r2SCAN, with a core hole run on SmAuSb2 in P4/nmm, element: Au finished: mean Au 4f7/2 binding energy with a core hole = 84.50 eV, range of the Au 4f7/2 binding energies over the sites = 0.00 eV
linear response in PBEsol run on ordered Hg0.5Cd0.5 in #123 finished: electron-phonon coupling λ = 0.96
r2SCAN run on B2 S1 Zr2 in #194 finished: resistivity at 300 K = 11.1 μΩ cm
r2SCAN run on Hg1 In1 Mg1 in #44 finished: share of sunlight that a flat surface absorbs = 17 %, plasmonic quality −ε1/ε2 at 300 nm = 3.45, reflectance at 300 nm = 84 %, transmittance of daylight through a film 10 nm thick = 15 %, contrast of the reflectance between polarisations at 300 nm = 6 points, ratio of the second-greatest to the greatest of the three principal plasma energies = 0.96
PBEsol run on Ag2 Ba1 in #191 finished: logarithmic mean energy of the phonons that couple = 6.6 meV, product of λ and the phonons' mean square energy = 16 meV²
r2SCAN run on Mg1 Pt1 in #123 finished: formation energy = -0.91 eV/atom [measured: Mg1 Pt1 (P213): formation enthalpy -157 kJ/mol (give or take 0.022, at 298 K, by solution calorimetry)]
PBEsol run on BTON in #26 finished: magnetic moment = 0.00 μB/atom
r2SCAN run on layered perovskite Sr2MoO4 finished: density = 5.61 g/cm³, energy above competing phases = -7 meV/atom, cohesive energy = 5.69 eV/atom, states at Fermi level = 0.14 per eV per atom